Relaxed structures from a DFT study of GaN (P63mc) with P on 1.39% of the N sites (6.1×10²⁰ cm⁻³); periodic array of neutral dopants, at the undoped r2SCAN lattice

They can include metastable forms, forms that only their symmetry keeps from distorting, and reference structures, such as a clean host or a free molecule. Many lattices were held, and may come from another functional.

A doped cell (72 Ga, 71 N and 1 P atoms), relaxed in r2SCAN on the undoped crystal's lattice:
144
Lattice="0 11.0292 0 -9.5516 5.5146 0 0 0 15.5533" pbc="T T T"
Ga -4.768 4.591 -0.001
Ga 0 7.362 -0.001
Ga -4.784 10.106 -0.001
P 0 1.838 1.937
N -3.184 7.353 1.941
N -6.368 12.867 1.941
N -4.759 4.586 1.956
N -1.62 4.665 1.953
N -6.294 7.343 1.953
N 0 7.372 1.956
N -4.793 10.1 1.956
N -1.638 10.051 1.953
N -7.931 10.179 1.953
N -3.258 12.857 1.953
N -7.914 15.566 1.953
Ga -3.168 3.667 2.596
Ga -4.729 6.417 2.596
Ga -1.601 6.482 2.596
Ga -6.384 9.182 2.596
Ga -3.221 9.159 2.596
Ga 0 9.209 2.596
Ga -4.822 11.932 2.596
Ga -7.951 11.997 2.596
Ga -6.33 14.673 2.596
Ga 0 3.904 2.682
Ga -7.762 6.32 2.682
Ga -1.789 11.834 2.682
N -3.178 3.673 4.554
N 0 3.723 4.615
N -7.919 6.41 4.615
N -4.766 6.43 4.553
N -1.594 6.444 4.553
N -6.373 9.188 4.554
N -3.192 9.184 4.553
N 0 9.198 4.554
N -4.786 11.945 4.553
N -1.632 11.925 4.615
N -7.958 11.959 4.553
N -6.36 14.699 4.553
Ga 0 1.838 5.158
Ga -4.772 4.594 5.189
Ga -1.608 4.613 5.218
Ga -6.344 7.358 5.218
Ga -3.184 7.353 5.199
Ga 0 7.357 5.189
Ga -7.944 10.128 5.218
Ga -4.779 10.108 5.189
Ga -1.599 10.087 5.218
Ga -6.368 12.867 5.199
Ga -3.207 12.872 5.218
Ga -7.952 15.602 5.218
N 0 1.838 7.125
N -4.778 4.597 7.14
N -3.184 7.353 7.147
N 0 7.351 7.14
N -4.774 10.111 7.14
N -6.368 12.867 7.147
N -1.601 4.602 7.161
N -6.358 7.357 7.161
N -7.951 10.117 7.161
N -1.593 10.099 7.161
N -3.194 12.872 7.161
N -7.958 15.614 7.161
Ga -1.591 0.92 7.77
Ga -6.361 3.673 7.787
Ga -3.191 3.681 7.788
Ga 0 3.675 7.77
Ga -7.96 6.434 7.77
Ga -4.77 6.43 7.787
Ga -1.591 6.441 7.787
Ga -6.361 9.195 7.788
Ga -3.19 9.188 7.787
Ga 0 9.183 7.788
Ga -4.782 11.944 7.787
Ga -7.96 11.955 7.787
N -6.361 3.674 9.733
N -3.188 3.679 9.731
N 0 3.679 9.724
N -7.958 6.433 9.724
N -4.77 6.429 9.733
N -1.591 6.441 9.733
N -6.363 9.194 9.731
N -3.191 9.188 9.733
N 0 9.186 9.731
N -4.782 11.944 9.733
N -1.594 11.947 9.724
N -7.961 11.956 9.733
Ga 0 1.838 10.354
Ga -4.775 4.595 10.376
Ga -1.597 4.6 10.355
Ga -6.361 7.355 10.355
Ga -3.184 7.353 10.374
Ga 0 7.354 10.376
Ga -7.955 10.115 10.355
Ga -4.776 10.11 10.376
Ga -1.594 10.103 10.355
Ga -6.368 12.867 10.374
Ga -3.191 12.87 10.355
Ga -7.958 15.618 10.355
N 0 1.838 12.309
N -4.775 4.595 12.325
N -1.605 4.606 12.3
N -6.352 7.359 12.3
N -3.184 7.353 12.322
N 0 7.354 12.325
N -7.946 10.12 12.3
N -4.776 10.11 12.325
N -1.594 10.093 12.3
N -6.368 12.867 12.322
N -3.199 12.874 12.3
N -7.957 15.608 12.3
Ga 0 3.706 12.899
Ga -7.934 6.419 12.899
Ga -1.617 11.934 12.899
Ga -6.365 3.674 12.959
Ga -3.182 3.675 12.958
Ga -4.773 6.433 12.959
Ga -1.593 6.437 12.959
Ga -6.37 9.19 12.958
Ga -3.186 9.189 12.959
Ga 0 9.194 12.958
Ga -4.779 11.947 12.959
Ga -7.959 11.952 12.959
N 0 3.722 14.832
N -7.92 6.411 14.832
N -1.632 11.925 14.832
N -6.361 3.675 14.91
N -3.174 3.671 14.916
N -4.771 6.429 14.91
N -1.59 6.44 14.91
N -6.378 9.185 14.916
N -3.19 9.19 14.91
N 0 9.203 14.916
N -4.78 11.943 14.91
N -7.962 11.955 14.91
Ga 0 1.838 15.281
Ga -7.951 4.6 15.548
Ga -1.583 4.601 15.548
Ga -6.367 7.343 15.548
Ga -3.184 7.353 15.544
Ga -7.968 10.115 15.548
Ga -1.601 10.115 15.548
Ga -6.368 12.867 15.544
Ga -3.184 12.857 15.548
